{"formula": "Zr3CaBa2O9", "sg": "Amm2, orthorhombic", "xc": "PBE", "formation energy [eV/atom]": -3.25}
{"formula": "GaFe3Ti2", "sg": "P63/mmc, hexagonal", "xc": "PBE", "remark": "doubtful", "formation energy [eV/atom]": -0.38}
{"formula": "ordered In0.5Ga0.5ScO3", "sg": "R3, rhombohedral", "xc": "LDA", "remark": "doubtful: it includes the strain energy of another functional's geometry", "formation energy [eV/atom]": -2.90}
{"formula": "GaNaTe2", "sg": "I-42d, tetragonal", "xc": "LDA", "formation energy [eV/atom]": -0.54}
{"formula": "InY3O6", "sg": "Pc, monoclinic", "xc": "PBEsol", "formation energy [eV/atom]": -3.08}
{"formula": "PbSbS2Br", "sg": "C2/m, monoclinic", "xc": "PBEsol", "formation energy [eV/atom]": -0.55}
{"formula": "B4SbAs3", "sg": "P-43m", "xc": "PET-OMAD-S (machine-learned potential)", "formation energy [eV/atom]": 0.12}
{"formula": "cubic sodium sulfide", "xc": "LAK", "remark": "doubtful: it includes the strain energy of another functional's geometry", "formation energy [eV/atom]": -1.34, "measured": "formation enthalpy = -365 kJ/mol, or -1.26 eV/atom (298 K, thermochemical tables)"}
{"formula": "Zr3HfCN3", "sg": "P3m1, trigonal", "xc": "PET-OMAD-S (machine-learned potential)", "formation energy [eV/atom]": -1.63}
{"formula": "ZrTiNTe2", "sg": "R3m, rhombohedral", "xc": "optB88-vdW", "remark": "doubtful: it includes the strain energy of another functional's geometry", "formation energy [eV/atom]": -1.13}
{"formula": "Ta3Co2WMo3", "sg": "R3", "xc": "PBE", "formation energy [eV/atom]": 0.09}
{"formula": "TaW", "sg": "Cmm2", "xc": "PBEsol", "formation energy [eV/atom]": -0.05}
{"formula": "Ca9SnGe2O3", "sg": "P-3m1", "xc": "SevenNet-l3i5 (machine-learned potential)", "formation energy [eV/atom]": -1.59}
{"formula": "MnP-type SnPd", "xc": "rev-vdW-DF2", "remark": "doubtful: it includes the strain energy of another functional's geometry", "formation energy [eV/atom]": -0.38}
{"formula": "Mo2WZrSe2Te6", "sg": "Pm, monoclinic", "xc": "rev-vdW-DF2", "formation energy [eV/atom]": -0.39}
{"formula": "NbZrHfTiO8", "sg": "Pmmm, orthorhombic", "xc": "rSCAN", "remark": "doubtful: it includes the strain energy of another functional's geometry", "formation energy [eV/atom]": -3.42}